{"compound": "Si2H2Cl4", "space_group": "P21/c", "method": "r2SCAN+rVV10", "length of lattice vector a [Å]": 6.992, "b-axis length [Å]": 6.459, "lattice constant c [Å]": 8.309, "density [g/cc]": 1.838, "average nearest-neighbor distance [Å]": 1.763, "angle β between the conventional lattice vectors a and c [degrees]": 105.6}
{"compound": "CoRh3Cu4Al8", "space_group": "Imm2", "method": "r²SCAN", "density of states N(E) averaged over approximately EF ± 0.4 eV [states/eV per atom]": 0.121}
{"compound": "Mg2Pd5Ag3Au2", "space_group": "Cm", "system": "at 2.5 GPa", "method": "HSE06", "calculated bandgap energy [eV]": 0.00}
{"compound": "VCu3", "space_group": "Pm-3m", "method": "SOGGA", "E_f [eV per atom]": 0.27}
{"compound": "ScIn3S6", "space_group": "R32", "system": "R32 order with 38% unlike pairs", "method": "revTPSS", "remark": "doubtful: it includes the strain energy of another functional's geometry", "relative energy vs. R3 ordering [meV/atom]": -0.093}
{"compound": "CoPdSi4", "space_group": "R-3m", "method": "r²SCAN", "atomic volume [Å³ per atom]": 14.0}
{"compound": "InSbSe", "space_group": "Cm", "method": "rev-vdW-DF2", "atomic volume [Å³ per atom]": 33.6}
{"compound": "chalcopyrite CuBS2", "system": "+0.8% biaxial strain in the (100) plane", "method": "HSE06", "calculated bandgap energy [eV]": 2.83, "experiment": "CuBS2 (I-42d): optical gap = 3.61 eV (at an unstated temperature, by diffuse reflectance, on a powder)"}
{"compound": "SnGe3", "space_group": "P-4m2", "method": "HSE06", "density of states N(E) averaged over approximately EF ± 0.2 eV [states/eV per atom]": 0.010}
{"compound": "BaSrLaTaO6", "space_group": "Cm", "system": "-3% uniaxial strain along [001]", "method": "PBEsol", "atomic volume [Å³ per atom]": 15.3}
{"compound": "rhombohedral Lu6MoO12", "system": "on the lattice of Y6MoO12", "method": "r²SCAN", "calculated minimum direct band gap [eV]": 2.468}
{"compound": "R-diniobium pentoxide", "method": "r²SCAN", "calculated minimum direct band gap [eV]": 3.314, "experiment": "Nb2O5 (orthorhombic, Pbam): band gap = 3.5 eV"}
{"compound": "bismuth sesquioxide (Bi2O3)", "space_group": "P-421c", "system": "+1% uniaxial strain along [110], other dimensions held", "method": "WC", "calculated minimum direct band gap [eV]": 1.702, "experiment": "unstrained Bi2O3 (β, tetragonal, P-421c): band gap = 2.58 eV"}
{"compound": "Cu2BiMnSe4", "space_group": "I-42m", "method": "PBEsol", "magnetic moment per atom [μB/atom]": 0.50}
{"compound": "Ru2CoNiSi4", "space_group": "Cmmm", "system": "+0.5% biaxial strain in the (010) plane", "method": "PBEsol", "atomic volume [Å³ per atom]": 11.7}
{"compound": "CsPdC2N2Br", "space_group": "I4/mmm", "system": "at 4 GPa", "method": "HSE06", "calculated minimum direct band gap [eV]": 2.294}
{"compound": "ScNb3C2P2", "space_group": "P3m1", "method": "HISS", "atomic volume [Å³ per atom]": 13.6}
{"compound": "Li2CrBr4", "space_group": "C2/m", "method": "HSE06", "density [g/cc]": 3.791, "average nearest-neighbor distance [Å]": 2.593, "length of lattice vector a [Å]": 7.950, "b-axis length [Å]": 10.72, "lattice constant c [Å]": 3.970, "angle β between the conventional lattice vectors a and c [degrees]": 93.76}
{"compound": "Ru2Co4Ag", "space_group": "R3m", "method": "PBEsol", "E_f [eV per atom]": 0.28}
{"compound": "UNTe", "space_group": "P4/nmm", "method": "LDA (VWN)", "density of states N(E) averaged over approximately EF ± 0.2 eV [states/eV per atom]": 1.733, "DOS spin polarization near EF [%]": 96.28, "maximum atom-resolved spin moment [Bohr magnetons]": 1.048}
{"compound": "Hf2Ni2Au", "space_group": "P4/mbm", "system": "-3% biaxial strain in the (100) plane", "method": "SG4", "density of states N(E) averaged over approximately EF ± 0.2 eV [states/eV per atom]": 0.495, "E(ε) − E(0) [meV/atom]": 27.46, "average in-plane stress (tensile positive) [GPa]": -9.731}
{"compound": "Mg2TiVIr2Zn2", "space_group": "P-4m2", "method": "HSE06", "density of states N(E) averaged over approximately EF ± 0.2 eV [states/eV per atom]": 0.488, "G_VRH [GPa]": 41.20, "Young's modulus (Voigt–Reuss–Hill average) [GPa]": 113.6, "single-crystal elastic constant C11 [GPa]": 211.3, "single-crystal elastic constant C12 [GPa]": 120.8, "single-crystal elastic constant C13 [GPa]": 136.0}
{"compound": "WCo4Ga3", "space_group": "P4/mmm", "method": "PBEsol", "atomic volume [Å³ per atom]": 11.7}
{"compound": "ZrPdSb", "space_group": "Pnma", "method": "PBEsol", "density of states N(E) averaged over approximately EF ± 0.4 eV [states/eV per atom]": 0.501}
{"compound": "Y2OsPt3Si4", "space_group": "P-4m2", "system": "+2.4% biaxial strain in the (001) plane", "method": "vdW-DF", "density of states N(E) averaged over approximately EF ± 0.2 eV [states/eV per atom]": 0.314}
{"compound": "Ni9AuSb2", "space_group": "P4/mmm", "method": "r²SCAN", "density of states N(E) averaged over approximately EF ± 0.4 eV [states/eV per atom]": 0.857, "DOS spin polarization near EF [%]": -29.95, "maximum atom-resolved spin moment [Bohr magnetons]": 0.641}
{"compound": "ordered SrZn2Ge0.5Si1.5", "space_group": "P-4m2", "system": "+1% biaxial strain in the (001) plane", "method": "OFR2", "density of states N(E) averaged over approximately EF ± 0.2 eV [states/eV per atom]": 0.210, "E(ε) − E(0) [meV/atom]": 1.684, "average in-plane stress (tensile positive) [GPa]": 1.387}
{"compound": "cadmium diphosphide (CdP2)", "space_group": "R3m", "method": "LDA", "atomic volume [Å³ per atom]": 20.0, "experiment": "CdP2 (Pna21): volume = 23.07 Å³/atom (diffraction)"}
{"compound": "Ni6AgAu", "space_group": "P4/mmm", "system": "no spin", "method": "r²SCAN", "calculated bandgap energy [eV]": 0.00}
{"compound": "ordered Ge0.75Sn0.25Se0.25Te0.75", "space_group": "R3m", "method": "MACE-MPA-0 (machine-learned potential)", "single-crystal elastic constant C44 [GPa]": 13.89, "Poisson's ratio νH in the Hill approximation": 0.303, "longitudinal sound velocity vl (polycrystalline) [km s⁻¹]": 2.910, "polycrystalline shear wave velocity [km s⁻¹]": 1.548, "θD from elastic constants [K]": 168.3}
{"compound": "Ti5Co4Cu", "space_group": "P4/mmm", "method": "SevenNet-0 (machine-learned potential)", "G_VRH [GPa]": 18.93, "Young's modulus (Voigt–Reuss–Hill average) [GPa]": 54.39, "single-crystal elastic constant C11 [GPa]": 151.3, "single-crystal elastic constant C12 [GPa]": 144.4, "single-crystal elastic constant C13 [GPa]": 139.0, "single-crystal elastic constant C33 [GPa]": 145.7}
{"compound": "Ag3P11", "space_group": "Cm", "system": "+2% biaxial strain in the (100) plane, other dimensions held", "method": "r²SCAN", "median energy of optical transitions [eV]": 4.198, "E(ε) − E(0) [meV/atom]": 6.481, "average in-plane stress (tensile positive) [GPa]": 2.482}